Computed values

1. chalcopyrite cadmium germanium phosphide (I-42d): r2SCAN low-frequency dielectric constant 13.2 [measured: static permittivity = 12.02 (chalcopyrite)]
2. cubic barium fluoride (Fm-3m): r2SCANh low-frequency dielectric constant 7.5 [measured: static permittivity = 7.32]
3. orthorhombic yttrium orthoaluminate: RPBE low-frequency dielectric constant 19.6 [measured: static permittivity = 16 (300 K, at 10 GHz)]
4. Li2GeO3 (lithium metagermanate) (Cmc21): PBEsol low-frequency dielectric constant 6.8 [measured: static permittivity = 6.36 (powder, Hakki-Coleman microwave resonator)]
5. bismuthinite (bismuth sulfide) (Pnma): r2SCAN+D4 low-frequency dielectric constant 65.6 [measured: static permittivity = 100 (single crystal)]
6. cubic perovskite rubidium manganese fluoride: revPBE low-frequency dielectric constant 11.6 [measured: static permittivity = 9.02 (300 K, from infrared reflection analysis, infrared reflectivity)]
7. PbO (lead(II) oxide) (P4/nmm): RPBE (remark: it relaxed far from the starting structure) low-frequency dielectric constant 10.7 [measured: static permittivity = 25.9 (tetragonal, 298 K)]
8. sphalerite-type cadmium telluride: HSEsol low-frequency dielectric constant 9.9 [measured: static permittivity = 10.2 (zincblende, 300 K)]
9. NaBa4Sb3O12 (Im-3m): r2SCANh low-frequency dielectric constant 22.3 [measured: static permittivity = 14.8 (cubic, at 1 MHz)]
10. BiTaO4 (bismuth tantalate) (Pnna): HSE06 low-frequency dielectric constant 49.3 [measured: BiTaO4 (phase not stated): static permittivity = 43.5 (ceramic, microwave frequency)]
11. monazite neodymium phosphate: HSE06 low-frequency dielectric constant 11.0 [measured: static permittivity = 10.3 (ceramic, microwave frequency)]
12. Cs2W3O9(TeO3) (P63): PBE low-frequency dielectric constant 22.6
13. Bi4Ge3O12 (bismuth germanate) (I-43d): PBE0 low-frequency dielectric constant 14.1 [measured: static permittivity = 16 (cubic, single crystal, unclamped)]
14. Ba2ZnSi2O7 (C2/c): HSE06+D3 low-frequency dielectric constant 8.8 [measured: static permittivity = 8.09 (polycrystal, microwave measurement at 12.5 GHz)]
15. CaTa4O11 (P6322): HSE06 low-frequency dielectric constant 36.6 [measured: static permittivity = 30 (in the basal plane, LCR meter)]
16. CaSi2B2O8 (Pnma): RPBE low-frequency dielectric constant 8.3 [measured: static permittivity = 6.74 (by parallel-plate capacitance, on a single crystal)]
17. zinc-blende AlAs (F-43m): revPBE+D3 low-frequency dielectric constant 10.9 [measured: static permittivity = 10.1 (zincblende, 300 K)]
18. thortveitite-type manganese pyrophosphate: r2SCAN+D3, with HSE06's ε∞ (remark: D3 may have made this false) low-frequency dielectric constant 9.1 [measured: static permittivity = 7.34 (ceramic, microwave frequency)]
19. Ca4GdO(BO3)3 (GdCOB) (Cm): revPBE+D3 low-frequency dielectric constant 11.3 [measured: static permittivity = 10.5 (along a, free permittivity ε11)]
20. BaTe4O9 (C2/c): PBEsol low-frequency dielectric constant 18.8 [measured: BaTe4O9 (phase not stated): static permittivity = 17.5 (ceramic, microwave frequency (GHz))]
21. YInO3 (yttrium indium oxide) (P63cm): revPBE low-frequency dielectric constant 15.0 [measured: static permittivity = 10 (295 K, impedance spectroscopy)]
22. ilmenite-type magnesium titanate: HSE06 low-frequency dielectric constant 18.0 [measured: static permittivity = 17 (ceramic, at 1 MHz)]
23. Y3Ga5O12 (yttrium gallium garnet) (Ia-3d): r2SCAN+D4 low-frequency dielectric constant 12.3 [measured: static permittivity = 12.6 (garnet)]
24. CdI2-type cobalt(II) bromide: r2SCAN+rVV10, with HSE06's ε∞ low-frequency dielectric constant 6.2